First-principles data

According to TM, Ir2CdGa [Fm-3m] has a V/N of 15 A^3/atom.

According to MS-PBEl, tetragonal HfPd2In [P4/mmm] (uniaxial strain ε = -1.5% along [100]) has a V/N of 18 A^3/atom.

According to OFR2, hexagonal PtAl3 [P63/mmc] has a V/N of 16 A^3/atom.

According to MACE-MPA-0 (machine-learned potential), trigonal ordered InP0.5As0.5 [P3m1] has a V/N of 28 A^3/atom.

According to PBEsol, TaCoNiTi [F-43m] has a V/N of 13 A^3/atom.

At the PBEsol level, hexagonal Nb2VMn3 [P63/mmc] (spin-parallel state) shows a V/N of 13 A^3/atom.

At the LDA level, FePd [Pmma] shows a V/N of 13 A^3/atom.

At the PBEsol level, CdHg3MgSe5 [Imm2] shows a V/N of 28 A^3/atom.

According to vdW-DF3-opt2, rock-salt CdTe [Fm-3m] (-1.5% biaxial strain in the (111) plane) has a V/N of 27 A^3/atom. Measurements on unstrained CdTe (F-43m) find a volume of 34.01 Å³/atom (diffraction).

At the HSE06 level, monoclinic Hg3Zn3Se4Te2 [Cm] (ε_biax = +0.8% in the (100) plane) shows a V/N of 28 A^3/atom.

At the HSE06 level, orthorhombic WRh2Co [Ama2] (remark: doubtful) shows a V/N of 13 A^3/atom.

At the TM level, trigonal SrMnWO6 [P312] shows a V/N of 13 A^3/atom.

At the PET-OMat-S (machine-learned potential) level, monoclinic Co2NiCu [P21/m] (uniaxial strain ε = -3% along [100]) shows a V/N of 11 A^3/atom.

According to PET-OMat-S (machine-learned potential), cubic perovskite potassium manganese chloride (under 4 GPa) has a V/N of 23 A^3/atom.

According to r2SCAN, orthorhombic IrRh3Pt12 [Imm2] has a V/N of 16 A^3/atom.

According to HSE12s, Hf2NiSi2 [C2/m] (+2.4% biaxial strain in the (001) plane) has a V/N of 16 A^3/atom.